Computed values

hexagonal CsIF$_2$ (P6$_3$/mmc) was studied in PBEsol+D3(BJ), where its E$_f$ equals -2.2 eV/atom.
tetragonal LaIrAsO (P4/nmm) was studied in r2SCAN, where its E$_f$ equals -2.1 eV/atom.
Within r2SCAN, monoclinic magnesium beryllium oxide (Mg$_3$BeO$_4$) (Cm) is found to have an E$_f$ of -2.8 eV/atom.
Within MS2, tetragonal Mo$_2$AlRh intermetallic (P4/mmm) (remark: doubtful: it includes the strain energy of another functional's geometry) is found to have an E$_f$ of -0.2 eV/atom.
CrB-type SrSi (Cmcm) was studied in HSE06, where its E$_f$ equals -0.5 eV/atom. As measured, it has a formation enthalpy of -103.4 kJ/mol (powder, 298 K, Knudsen effusion mass spectrometry and weight loss).
monoclinic cadmium mercury zinc telluride (Cd$_2$Hg$_2$ZnTe$_5$) (Cm) was studied in PBEsol, where its E$_f$ equals -0.3 eV/atom.
Within r2SCAN, monoclinic In$_3$GaN$_3$Sb (Pm) is found to have an E$_f$ of 0.1 eV/atom.
Within r2SCAN+D3(BJ), cubic LaCu$_4$In intermetallic (F$\bar{4}$3m) is found to have an E$_f$ of -0.2 eV/atom.
tetragonal SrBe$_2$PAs (I4mm) was studied in LAK (remark: doubtful: it includes the strain energy of another functional's geometry), where its E$_f$ equals -0.7 eV/atom.
orthorhombic Ga$_3$P$_2$As (Pmn2$_1$) was studied in LDA, where its E$_f$ equals -0.4 eV/atom.
CMoN₃Zr₃ (Amm2, no. 38) was studied in r2SCAN, where its E$_f$ equals -1.4 eV/atom.
Within PBEsol, tetragonal zirconium antimonide (ZrSb$_2$) (I4/mcm) is found to have an E$_f$ of -0.6 eV/atom.
tetragonal LaRhGa$_5$ intermetallic (P4/mmm) was studied in HSE06 (remark: doubtful: it includes the strain energy of another functional's geometry), where its E$_f$ equals -0.7 eV/atom.
Within PET-OMat-S (machine-learned potential), tetragonal HfTi$_3$Cu$_2$ intermetallic (P4mm) is found to have an E$_f$ of -0.1 eV/atom.
Within PBEsol, monoclinic BaSrGeSe$_4$ (Pm) is found to have an E$_f$ of -1.3 eV/atom.
tetragonal Lu$_4$Cu$_4$O$_4$SSe$_3$ (P4mm) was studied in PBEsol, where its E$_f$ equals -2.0 eV/atom.